Calculated properties

According to r²SCAN+D4, SbCl5 (antimony(V) chloride) (space group P63/mmc) (at 1.5 GPa) has a volume of 28 Å³ per atom. Measurements on SbCl5 (P63/mmc) at ambient pressure find a volume of 31.50 Å³/atom (diffraction).
At the HSE06 level, SrCu4P3 (space group P4/mmm) (remark: doubtful: it includes the strain energy of another functional's geometry) shows an energy of formation of -0.4 eV per atom.
According to PBEsol, Mg2SiS4 (space group P-3m1) (+2% uniaxial strain along [11-20], other dimensions held) has a mean electron mass of 0.31 electron masses.
At the PBEsol level, In2AsAl2P5 (space group I-4m2) shows a density of states within about 0.2 eV of the Fermi level of 0.107 states/eV per atom.
According to r2SCAN, Pb4CdSe2Te3 (space group I4mm) has a mean electron mass of 0.17 electron masses.
According to LDA, Mg3HgSe2Te2 (space group Amm2) has a hole mass (harmonic mean over directions) of 0.238 m_e.
At the LAK level, Mo2InGaO8 (space group Imm2) (at 7.5 GPa) shows a net moment of 0.2 μB per atom.
At the PBEsol level, Pt3Cu2 (space group R-3m) shows an elastic constant C33 of 355.5 GPa, an elastic constant C44 of 58.58 GPa, a Poisson's ratio (Hill average) of 0.342, a longitudinal speed of sound in a polycrystal of 4.543 km/s, a transverse speed of sound in a polycrystal of 2.225 km/s and an elastic Debye temperature of 310.6 K.
According to PBEsol, Cu2ZnGeS4 (space group Aem2) has a hole mass (harmonic mean over directions) of 0.632 m_e and an energy relative to the I-42m order of 3.769 meV/atom.
According to PBEsol, Cs2SCl2Br4 (space group I4/mmm) (remark: without LO-TO splitting) has a top optical phonon of 319 cm⁻¹.
At the TM level, Y3PtCd2 (space group P-3m1) shows a density of states within about 0.2 eV of the Fermi level of 0.639 states/eV per atom.
According to PBEsol, hcp Co (space group P63/mmc) has a density of states within about 0.2 eV of the Fermi level of 0.832 states/eV per atom, a mean Fermi velocity of 3.806 10⁵ m/s, a spin polarisation near the Fermi level of -60.70 %, a largest spin moment on one atom of 1.613 μB and an energy relative to the Pm-3n structure of -111.4 meV/atom. Measurements on it find an ordered moment of 1.72 μB (for Co, 0 K, neutron diffraction).
According to r2SCAN, La2Cu2AlInGa4 (space group Pmm2) (-0.75% biaxial strain in the (100) plane) has a volume of 20 Å³ per atom.
At the PBEsol level, Ni2Pd4Cu3Sn3 (space group P3m1) (at 6 GPa) shows a computed band gap of 0.0 eV.
At the rMS-RPBEl level, Pt3ZrO (space group Pm-3m) shows an energy of formation of 0.0 eV per atom.
At the HSE06 level, CrMg6 (space group Fm-3m) (remark: not the ground state) shows a computed band gap of 0.0 eV.
At the HSE06 level, InGa2 (space group I4/mmm) shows an energy of formation of 0.1 eV per atom.
According to PET-OMat-S (machine-learned potential), Sc4SiS4 (space group Cc) has a bulk modulus of 78 GPa.
At the PBEsol level, Fe7Co5PtNi (space group P4mm) (at 5 GPa) shows a volume of 11 Å³ per atom.
At the MEAM (force field) level, Pd3Cu7 (space group C2/m) shows a volume of 12 Å³ per atom.
At the SevenNet-0 (machine-learned potential) level, Zn3CdGe4As6Sb2 (space group P1) shows a lowest optical phonon at the zone centre (negative if imaginary) of 31.96 cm⁻¹.
According to HISS, CeFeGe2 (space group Cmcm) has a volume of 17 Å³ per atom.
According to HSE06, WO3 (tungstic oxide) (space group P-421m) (-0.8% uniaxial strain along [001]) has a computed band gap of 2.6 eV. As measured, unstrained WO3 (phase not stated) has a band gap of 2.8 eV (orthorhombic).
At the r2SCAN level, PtAg3Cu4 (space group Pmm2) (+0.75% biaxial strain in the (010) plane) shows a lattice constant a of 3.878 Å, a lattice constant b of 3.934 Å, a lattice constant c of 7.479 Å, a density of 11.25 g/cm³, a mean distance to the nearest neighbour of 2.649 Å and a shortest distance from Pt to its first shell of neighbours of 2.628 Å.
At the MN15-L level, Cr5Pb (space group Cmmm) shows a computed band gap of 0.0 eV.
At the PET-OMat-S (machine-learned potential) level, SrMnCdP (space group P4/nmm) shows an energy of formation of -0.6 eV per atom.
At the AM05 level, rock-salt InP (space group Fm-3m) shows a density of states within about 0.2 eV of the Fermi level of 0.551 states/eV per atom and a mean Fermi velocity of 7.331 10⁵ m/s.
According to r2SCAN, Ti5Rh4Pt (space group P4/mmm) (on the lattice of Ti5Co4Pt) has a density of states within about 0.2 eV of the Fermi level of 1.178 states/eV per atom.
At the PBEsol level, RhCoAl (space group Fmmm) shows a lattice constant a of 5.281 Å, a lattice constant b of 7.029 Å, a lattice constant c of 8.969 Å, a density of 7.534 g/cm³ and a mean distance to the nearest neighbour of 2.409 Å.
According to LDA, gray As (space group R-3m) (-2% uniaxial strain along [1-100]) (remark: without LO-TO splitting) has a top optical phonon of 236 cm⁻¹. Experiment gives unstrained As (R-3m) a highest zone-centre phonon of 255.7 cm⁻¹ (single crystal, Raman scattering at room temperature).
At the PBEsol level, Au2MnF6 (space group C2/m) shows a density of 6.719 g/cm³, a mean distance to the nearest neighbour of 1.887 Å, a lattice constant a of 6.143 Å, a lattice constant b of 9.870 Å, a lattice constant c of 4.858 Å and a β of the conventional cell of 109.2 °.
According to HISS, Sr2RuZnO6 (space group I4/m) (remark: doubtful) has a computed band gap of 1.4 eV.